Computed values

compound	symmetry	system	method	remark	result	experiment
orthorhombic barium metaplumbate	-	-	PBE+D3(BJ)	doubtful: it includes the strain energy of another functional's geometry	formation energy from the elements -1.8 eV per atom	-
In2O2BrI	P4mm	on the lattice of Bi2O2BrI	B3LYP	-	calculated electronic band gap 1.0 eV	-
sinoite (disilicon dinitride oxide)	-	-	GGA-PBEsol	-	cell volume per atom 12 Å3/atom	volume 11.70 Å³/atom (diffraction)
ordered LiTa$_{0.5}$Nb$_{0.5}$O$_{3}$	Amm2, #38	-	GGA-PBE	-	orientationally averaged effective hole mass (harmonic average) 3.323 mₑ	-
NaCl-type thallium bromide	-	-	PET-OMat-S (machine-learned potential)	-	compression modulus 16 GPa	TlBr (Pm-3m): bulk modulus 22.46 GPa
CoNi2Si	Fm-3m	-	GGA-PBEsol	-	density ρ 8.086 g/cm3; mean nearest-neighbor separation 2.389 Å; length of lattice vector a 5.517 Å; average nearest-neighbor distance at the 8-coordinate Co site 2.389 Å	-
β-tin nitride	-	-1.5% uniaxial strain parallel to [0001]	GGA-PBE	-	length of lattice vector a 8.975 Å; c 3.419 Å; density ρ 5.739 g/cm3; mean nearest-neighbor separation 2.047 Å; distance from nitrogen to the closest atom in its first coordination shell 2.047 Å; maximum distance from N to its first-shell neighbors 2.077 Å	unstrained Sn3N4 (γ, spinel, Fd-3m): density 7.42 g/cm³
AuAgIn$_{6}$	R-3m, #166	same cell size and shape as AuAgTl$_{6}$	GGA-PBE	-	mean nearest-neighbor separation 3.056 Å; d$_{avg}$ (In site to first-shell neighbours) 3.528 Å	-
ordered Sc$_{0.5}$Al$_{0.5}$N	P4/mmm, #123	-	PET-OMat-S (machine-learned potential)	-	formation energy from the elements -1.4 eV per atom	-
Ge3Si	P3m1	-0.75% biaxial strain in the (0001) plane	r²SCAN	-	lowest zone-center optical phonon frequency (negative if imaginary) 52.52 cm^-1	-
CuW2O6	Fm-3m	-	GGA-PBEsol	-	cell volume per atom 13 Å3/atom	-
MgAl$_{2}$ZrO$_{6}$	R32, #155	under 3 GPa	GGA-PBE	-	length of lattice vector a 5.126 Å; c 12.55 Å; density ρ 4.629 g/cm3; mean nearest-neighbor separation 1.915 Å; distance from oxygen to the closest atom in its first coordination shell 1.879 Å; maximum distance from O to its first-shell neighbors 2.012 Å	-